DFT results

formula, symmetry, case, functional, result, lab value
MnO2, Pnnm, +1% biaxial strain parallel to (001), PBEsol, "density of states within about 0.2 eV of the Fermi level 0.256 states/eV per atom; largest spin moment on one atom 2.426 μB; energy relative to the unstrained cell 2.241 meV/atom; mean in-plane stress, positive in tension 4.276 GPa", unstrained MnO2 (P42/mnm): ordered moment = 2.34 μB (for Mn)
BeGeNa2P2, P3m1, -, r2SCAN, volume 19.6 Å³/atom, -